{"compound": "LuAuIn", "space_group": "P-62m, no. 189", "method": "DFT-r2SCAN", "reflection dip wavelength λ_dip [nm]": 430, "R at the reflectance dip [%]": 46}
{"compound": "Y3AlS6", "space_group": "Cmc21", "method": "DFT-r2SCAN", "electron density-of-states effective mass [m₀]": 1.3, "effective conduction band density of states (300 K) [cm^-3]": 3.5e+19, "spacing of the two lowest CBs [eV]": 0.54, "effective mass of holes [m₀]": 1.7, "effective hole mass for density of states calculations [m₀]": 5.1, "Nv at room temperature [cm^-3]": 2.9e+20}
{"compound": "ordered Cs0.75K0.25I", "space_group": "Cmmm, no. 65", "method": "r2SCAN+rVV10", "energy separation ΔE to the next valence band [eV]": 0.00}
{"compound": "ordered Mg0.2Cd0.8Te", "space_group": "I-4m2, no. 119", "method": "r2SCAN+rVV10", "effective mass of electrons in the (001) plane [m₀]": 0.12, "me* along c [m₀]": 0.13}
{"compound": "CaF2", "space_group": "Fm-3m", "method": "DFT-r2SCAN", "bulk/shear modulus ratio": 2.03, "speed of sound (longitudinal) [km/s]": 6.79, "transverse sound velocity [km/s]": 3.70, "average sound speed v_avg [km/s]": 4.13, "T_Debye [K]": 517, "κ_min [W m-1 K-1]": 1.4, "expt.": "longitudinal speed of sound 6.655 km/s (fluorite, 298 K, Hill average of single-crystal constants, pulse ultrasonic), transverse speed of sound 3.64 km/s (isotropic average), Debye temperature 514 K (single crystal, from elastic constants, low-temperature single-crystal elastic constants)"}
{"compound": "K3NaIn2Br6", "space_group": "C2/m, no. 12", "method": "r2SCAN+rVV10", "energy above the convex hull [meV per atom]": 42, "E_coh per atom [eV atom⁻¹]": 3.00, "crystallographic density Dx [g/cc]": 3.49}
{"compound": "C8H9CoNO6", "space_group": "P-1", "method": "DFT-HSE06", "calculated electronic band gap [eV]": 3.70}
{"compound": "Cs3Ba2PaS6", "space_group": "C2/m, no. 12", "method": "r2SCAN+rVV10", "average volume per atom [Å3/atom]": 33.8}
{"compound": "CaLaSi3", "space_group": "Cmcm, no. 63", "method": "DFT-r2SCAN", "average volume per atom [Å3/atom]": 22.4}
{"compound": "ScCuGa", "space_group": "Pnma", "method": "DFT-r2SCAN", "average Bader volume of Sc [Å^3]": 11.5, "average Bader volume of Cu [Å^3]": 17.9, "average Bader volume of Ga [Å^3]": 19.7}
{"compound": "Cu5Mn2(PO4)4(OH)2", "space_group": "P-1, no. 2", "method": "r2SCAN+U", "shortest H–O distance [Å]": 0.98, "shortest P–O distance [Å]": 1.53, "shortest Cu–O distance [Å]": 1.92, "shortest Mn–O distance [Å]": 2.10}
{"compound": "Pt2Cu5Au2", "space_group": "C2/m, no. 12", "method": "DFT-r2SCAN", "shear modulus μ [GPa]": 50.1, "Young's modulus E [GPa]": 138, "Poisson's ratio (μ)": 0.37, "crystallographic density Dx [g/cc]": 14.8, "inverse volume compressibility [GPa]": 182, "universal anisotropy index A^U": 1.1}